First-principles data

cubic SnZrRa$_2$O$_6$ (space group No. 225), K-on-Ra substitution, 1 in every 8 substituted by LDA → calculated maximum gap around the Fermi energy 3.759 eV, calculated gap between the highest occupied and lowest unoccupied levels 0.000 eV
Re3Cl8F (space group C2/m), middle pair by DSH (remark: doubtful: the cell may not be fully relaxed) → calculated maximum gap around the Fermi energy 2.015 eV, calculated gap between the highest occupied and lowest unoccupied levels 2.015 eV
rhombohedral HfSr$_4$O$_6$ (space group No. 167), neutral Sr vacancy defect (8-fold site), 44 atoms/cell by PBEsol → calculated maximum gap around the Fermi energy 3.778 eV, calculated gap between the highest occupied and lowest unoccupied levels 0.000 eV
CsBi2Br7 (space group P-1), neutral Br vacancy (site 4 of 7), 40-atom cell by HSE06 → calculated maximum gap around the Fermi energy 1.469 eV, calculated gap between the highest occupied and lowest unoccupied levels 1.352 eV, total spin magnetic moment of the cell 1 Bohr magnetons, largest atomic spin magnetic moment 0.315 Bohr magnetons
tetragonal MoCaO$_4$ (space group No. 141), neutral O vacancy defect, 48 atoms/cell by HSE06 → calculated maximum gap around the Fermi energy 3.041 eV, calculated gap between the highest occupied and lowest unoccupied levels 2.243 eV [observed: undoped MoCaO4 (tetragonal scheelite, I41/a): band gap = 3.79 eV (powder, UV-vis diffuse reflectance)]
rhombohedral Zn$_5$HgS$_4$Te$_2$ (space group No. 146), neutral Hg-on-S antisite defect (site 1 of 2), 24 atoms/cell by HSE06 → calculated maximum gap around the Fermi energy 1.335 eV, calculated gap between the highest occupied and lowest unoccupied levels 1.335 eV
trigonal KAsSeO$_6$ (space group No. 149), neutral K self-interstitial, 27 atoms/cell by MGGAC → calculated maximum gap around the Fermi energy 3.659 eV, calculated gap between the highest occupied and lowest unoccupied levels 0.000 eV
tetragonal Ga$_2$S$_2$Se (space group No. 109), neutral Ga vacancy defect, 40 atoms/cell by HSE06 → calculated maximum gap around the Fermi energy 1.702 eV, calculated gap between the highest occupied and lowest unoccupied levels 1.702 eV, total spin magnetic moment of the cell 1 Bohr magnetons, largest atomic spin magnetic moment 0.347 Bohr magnetons
MgPb3S3Se (space group R3m), neutral Se vacancy, 32-atom cell by r2SCAN → calculated maximum gap around the Fermi energy 0.587 eV, calculated gap between the highest occupied and lowest unoccupied levels 0.587 eV
rhombohedral Zn$_2$CdBe$_2$Se$_5$ (space group No. 160) by HSE06 → calculated maximum gap around the Fermi energy 2.434 eV, calculated gap between the highest occupied and lowest unoccupied levels 2.434 eV
tetragonal Ga$_3$Fe (space group No. 136) by r²SCAN+rVV10 (remark: doubtful: a missing or small moment may come from starting with too little spin, or none) → calculated maximum gap around the Fermi energy 0.598 eV, calculated gap between the highest occupied and lowest unoccupied levels 0.598 eV
tetragonal ordered Mg$_{0.2}$Zn$_{0.8}$Se (space group No. 82), neutral Se vacancy defect (next to 1 Mg and 3 Zn), 30 atoms/cell by DD-PBE0 → calculated maximum gap around the Fermi energy 2.685 eV, calculated gap between the highest occupied and lowest unoccupied levels 2.685 eV